{"formula": "In₄GaAs₃Sb₂", "sg": "Cm", "case": "(010) slab, t_film = 6.6 Å", "xc": "N12-SX", "ionization energy [eV]": 4.96}
{"formula": "Sn2GeS2Se4", "sg": "C2/m", "case": "sheet, 2 layers", "xc": "HSE06+D3", "ionization energy [eV]": 6.48}
{"formula": "LiYbO2", "case": "(001) film, about 7 Å thick", "xc": "DFT-r2SCAN", "remark": "4f levels left out", "ionization energy [eV]": 4.76}
{"formula": "MgMnF₄", "sg": "C2/c", "case": "(001) slab, t_film = 5.5 Å", "xc": "vdW-DF2", "ionization energy [eV]": 5.84}
{"formula": "CuNiO2", "sg": "C2/m", "case": "(100) surface, 7.2 Å film", "xc": "DFT-HSE06", "remark": "doubtful: this k-mesh is coarse for a metal", "ionization energy [eV]": 6.01}
{"formula": "Ga₃AlPSb₃", "sg": "P3m1", "case": "(112̄0) slab, t_film = 6.3 Å", "xc": "DFT-r2SCAN", "ionization energy [eV]": 5.23}
{"formula": "YBiO3", "sg": "R-3", "case": "(0001) surface, 9.8 Å film", "xc": "WC", "ionization energy [eV]": 6.32}
{"formula": "Sb6Se4Te5", "sg": "C2/m", "case": "sheet, 1 layer", "xc": "DFT (LDA)", "ionization energy [eV]": 5.03}
{"formula": "Ag₂HgGeTe₄", "sg": "I4̄2m", "case": "(100) slab, t_film = 15.8 Å", "xc": "DFT-HSE06", "ionization energy [eV]": 5.87}
{"formula": "MgSbSe₂I", "sg": "C2/m", "case": "(010) slab, t_film = 6.1 Å", "xc": "EV93", "ionization energy [eV]": 4.75}
{"formula": "ScBN2", "sg": "C2/m", "case": "(001) surface, 9.8 Å film", "xc": "DFT-r2SCAN", "ionization energy [eV]": 4.75}
{"formula": "InSbGeTe₄", "sg": "R3m", "case": "sheet, 2-layer slab", "xc": "HSEsol", "remark": "doubtful", "ionization energy [eV]": 5.63}
{"formula": "Cu₂SiS₃", "sg": "Imm2", "case": "(010) slab, t_film = 10.8 Å", "xc": "DFT-PBEsol", "ionization energy [eV]": 4.68}
{"formula": "pyrite-type GeN₂", "case": "(001) slab, t_film = 4.7 Å", "xc": "DFT (LDA)", "ionization energy [eV]": 5.47}
{"formula": "Gd₂Ge₂O₇", "sg": "C2/m", "case": "(110) slab, t_film = 16.6 Å", "xc": "DFT-HSE06", "ionization energy [eV]": 7.42}
{"formula": "W₂Mo₃S₄Se₆", "sg": "Cm", "case": "sheet, 2-layer slab", "xc": "r²SCAN+D3(BJ)", "remark": "doubtful", "ionization energy [eV]": 5.32}
{"formula": "BaFeO₆I", "sg": "P312", "case": "(112̄0) slab, t_film = 7.9 Å", "xc": "r²SCAN+rVV10", "remark": "not the ground state", "ionization energy [eV]": 6.20}
{"formula": "CaPb2Te3", "case": "(010) film, about 10 Å thick, with Ba for the outermost Ca", "xc": "HISS", "ionization energy [eV]": 4.49}
{"formula": "PdGeS₃", "case": "sheet", "xc": "MGGAC", "remark": "doubtful: this method may have relaxed the cell to another structure than the given one", "ionization energy [eV]": 6.78}
{"formula": "Cs₂SrZn₂Se₄", "sg": "C2/m", "case": "(010) slab, t_film = 6.3 Å", "xc": "DFT-PBEsol", "ionization energy [eV]": 3.47}
{"formula": "LaRhAsF", "sg": "P4/nmm", "case": "(101) slab, t_film = 7.3 Å", "xc": "DFT-HSE06", "ionization energy [eV]": 3.19}
{"formula": "Al₃B₂As₅", "sg": "I4̄m2", "case": "(100) slab, t_film = 7.4 Å", "xc": "DFT-HSE06", "ionization energy [eV]": 5.18}
{"formula": "H₃OBr", "case": "neutral Va_H in a sheet, periodic cell with 35 atoms", "xc": "DFT (LDA)", "remark": "doubtful", "ionization energy [eV]": 7.44}
{"formula": "Al₅P₂As₂Sb", "sg": "Cm", "case": "(010) slab, t_film = 8.0 Å", "xc": "BEEF-vdW", "ionization energy [eV]": 5.61}
{"formula": "AgGaP2S6", "sg": "C2", "case": "sheet, 2 layers", "xc": "PBEsol+D3(BJ)", "ionization energy [eV]": 5.78}
{"formula": "Sb₂Se₃", "sg": "P2₁/m", "case": "(010) slab, t_film = 8.0 Å", "xc": "DFT-r2SCAN", "ionization energy [eV]": 5.38, "measured": "Sb2Se3 (orthorhombic, Pbnm setting, Pnma): ionisation energy = 5.13 eV ((100) face, XPS valence band edge and secondary electron cut-off)"}
{"formula": "Pb4GeTe5", "sg": "I4", "case": "(110) surface, 14.2 Å film", "xc": "DFT-r2SCAN", "ionization energy [eV]": 4.68}
{"formula": "Pb₅SnS₆", "sg": "P2/m", "case": "(110) slab, t_film = 10.8 Å", "xc": "DFT (LDA)", "ionization energy [eV]": 4.81}
{"formula": "double perovskite Ca₂MgWO₆", "case": "(010) slab, t_film = 8.3 Å", "xc": "DFT-HSE06", "ionization energy [eV]": 6.47}
{"formula": "Cu₂CdSiS₄", "sg": "I4̄2m", "case": "(100) slab, t_film = 10.8 Å", "xc": "r²SCAN+SOC", "ionization energy [eV]": 5.98}
{"formula": "Be₂HgZnS₄", "sg": "Cm", "case": "(010) slab, t_film = 9.2 Å", "xc": "DFT-HSE06", "ionization energy [eV]": 6.49}
{"formula": "LuInO3", "sg": "Pnma", "case": "(001) surface, 10.8 Å film", "xc": "DFT-r2SCAN", "ionization energy [eV]": 6.05}